First-principles data

Task: estimate the r2SCAN result for CdSn2O3 in C2/m (-2.4% axial strain in the [010] direction).
Answer: volume per atom 17.5 Å^3/atom

Task: estimate the LDA result for Pb5S3Te2 in I4/mmm (-0.75% (110) biaxial strain).
Answer: volume per atom 27.8 Å^3/atom

Task: estimate the PBE result for LiAlH4 (lithium aluminum hydride) in P-43m (+1.5% (110) biaxial strain).
Answer: volume per atom 11.4 Å^3/atom
Measurements on unstrained LiAlH4 (P21/c) find a volume of 11.47 Å³/atom (diffraction).

Task: estimate the PET-OMat-S (machine-learned potential) result for BaSrTi2O6 (BST50) in P4/mmm (P4/mmm-type order, 67% pairs of dissimilar atoms).
Answer: volume per atom 12.7 Å^3/atom

Task: estimate the PET-OMAD-S (machine-learned potential) result for zinc blende magnesium sulfide.
Answer: volume per atom 22.5 Å^3/atom
Experimentally, MgS (Fm-3m) has a volume of 17.61 Å³/atom (diffraction).

Q: What does r2SCAN give for HfGe2 (hafnium digermanide) in Cmcm (+1% (001) biaxial strain)?
A: The volume per atom is 18.0 Å^3/atom.
In experiments on unstrained HfGe2 (Cmcm), the volume is 18.03 Å³/atom (diffraction).

Task: estimate the r2SCAN result for PdPtS2 in P-3m1.
Answer: volume per atom 16.6 Å^3/atom

Task: estimate the r2SCAN result for SnSi3C4 in Amm2.
Answer: volume per atom 11.7 Å^3/atom

Task: estimate the SevenNet-l3i5 (machine-learned potential) result for chalcopyrite cadmium tin arsenide.
Answer: volume per atom 29.5 Å^3/atom

Q: What does PBEsol give for Ag3AuS2 in Ibam?
A: The volume per atom is 20.7 Å^3/atom.
In the lab, Ag3AuS2 (P4132) shows a volume of 19.13 Å³/atom (diffraction).

Q: What does MACE-MPA-0 (machine-learned potential) give for PbMgSSe in P4/mmm?
A: The volume per atom is 24.8 Å^3/atom.

Q: What does GFN1-xTB (tight binding) give for Ti7NbC4 in R3m (-2.4% (10-10) biaxial strain)?
A: The volume per atom is 11.7 Å^3/atom.

Task: estimate the PBEsol result for GaAlAsBi in I212121 (+1% (001) biaxial strain).
Answer: volume per atom 27.2 Å^3/atom

Task: estimate the PBE result for RuB4 (ruthenium tetraboride) in Pnnm (-2.4% axial strain in the [100] direction).
Answer: volume per atom 8.2 Å^3/atom

Task: estimate the GFN1-xTB (tight binding) result for GaInN2 in Pmn21 (Pm-type order, 50% pairs of dissimilar atoms).
Answer: volume per atom 14.9 Å^3/atom

Task: estimate the PET-OMAD-S (machine-learned potential) result for AgCuSe (copper silver selenide) in P4/nmm.
Answer: volume per atom 16.8 Å^3/atom
In experiments on AgCuSe (Pmmn), the volume is 17.57 Å³/atom (diffraction).